Compound, Space group, System, Functional, Remark, Result, experimental value
SmPdGa, Pnma, (201) surface, r2SCAN, -, vacuum work function 3.5 eV, -
pentalithium aluminate, "Pbca, No. 61", -, r2SCAN, -, net magnetic moment μ 0.0 μB per atom, -
Ru₃V₂Si, "P3̄m1, No. 164", -, r2SCAN, -, calculated E_g 0.0 eV, -
Hf3TiN2, C2/m, -, r2SCAN, -, compression modulus 185 GPa, -
Ta3Nb2, I4/mmm, -, r2SCAN, -, "spectral bandwidth of optical hyperbolicity 0.00 eV; CIE 1976 a,b chroma 7; L* 71.7; colour coordinate a* 5; yellowness (b*) -4; minimum plasma energy over polarizations 8.09 eV", -
In₂MgF₈, "C2/m, No. 12", -, r2SCAN+rVV10, -, atomic volume 12 Å^3/atom, -
PtCuF₆, "P1̄, No. 2", -, r2SCAN, the magnetic order is undecided, net magnetic moment μ 0.1 μB per atom, -
Zr₂BiO₂(105) surface, "I4/mmm, No. 139", -, r2SCAN+rVV10, -, vacuum work function 4.2 eV, -
In6WO12, R-3, -, HSE06, -, atomic volume 12 Å^3/atom, volume 12.19 Å³/atom (diffraction)
ordered Mg₀.₂Cd₀.₈S, "I4̄, No. 82", -, r2SCAN+rVV10, -, atomic volume 24 Å^3/atom, -
Magnéli phase V₆O₁₁, -, -, r2SCAN+rVV10, -, atomic volume 10 Å^3/atom, volume 10.00 Å³/atom (diffraction)
Y₄BS₃, "Cmmm, No. 65", -, r2SCAN, -, compression modulus 91 GPa, -
Ni₂Fe₃, "R3̄m, No. 166", -, r2SCAN, -, atomic volume 11 Å^3/atom, -
Ag₄LaSi₂, "Cmmm, No. 65", -, "r2SCAN, for the best-conducting or the mean polarisation", -, lowest plasmon energy (best-conducting or mean polarization) 11.77 eV, -
Mg3In2Se6, R3, (01-12) surface, r2SCAN+rVV10, -, surface energy per unit area 0.6 J m⁻², -
Ca3Ag4, R-3, -, "r2SCAN, intrinsic part, bands filled at 300 K", -, "unconventional spin Hall conductivity (r²SCAN, spin polarisation along the spin flow) 73 ħ/e S/cm; intrinsic spin Hall conductivity calculated with r²SCAN -115 ħ/e S/cm", -
BiLa₄Te₇, "P4̄2m, No. 111", -, r2SCAN+rVV10, -, compression modulus 59 GPa, -
NiLaSi₂(100) surface, "Cmcm, No. 63", spin polarisation off, r2SCAN, -, vacuum work function 3.8 eV, -
ordered YSe₀.₇₅S₀.₂₅, "I4/mmm, No. 139", -, r2SCAN, -, √⟨v_F²⟩ 7.80 10⁵ m/s; plasma frequency ω_p along a 6.19 eV; ω_p (E ∥ b) 6.19 eV; c-axis plasma frequency 4.50 eV, -
SnPb₃O₈, "Immm, No. 71", "temperature: 300, mass of: Sn, mass: 72.6", "Boltzmann equation in r2SCAN, with Sn's mass set to 72.6", without scattering by electrons, "b-axis lattice thermal conductivity at room temperature (BTE, r2SCAN) with the atomic mass of one element changed 12.70 W/mK; phonon thermal conductivity in the c direction at room temperature from the BTE with r2SCAN force constants and one element assigned a different mass 10.76 W/mK", -
Co₅Dy₂B₄, "Fmmm, No. 69", -, r2SCAN, 4f moments left out, max. atomic moment 0.49 μ_B; μ_0M_s 0.04 T; magnitude of the spin polarisation P at the Fermi energy 38 %; energetic preference for ferromagnetism over the lowest-lying alternative ordering 16 meV per magnetic atom, -
Al₂PtHf₆(202̄1) surface, "P6̄2m, No. 189", -, r2SCAN, -, surface energy per unit area 2.0 J m⁻², -
chalcopyrite copper aluminium diselenide, -, -, "full matrix elements in PBEsol, on HSE06's bands", -, μ_e from full e–ph matrix elements 1000 cm² V⁻¹ s⁻¹, -
Ca₄S₃, "R3̄m, No. 166", -, r2SCAN+rVV10, -, current spin polarization P (majority minus minority) 0.00 %; √⟨v_F²⟩ 2.83 10⁵ m/s; minimum plasma frequency over all directions 0.59 eV; electron mean free path–resistivity product λρ_0 96.8 10⁻¹⁶ Ω m²; resistivity–mean free path product along the most favorable axis 70.7 10⁻¹⁶ Ω m²; worst-axis ρλ product 374.7 10⁻¹⁶ Ω m², -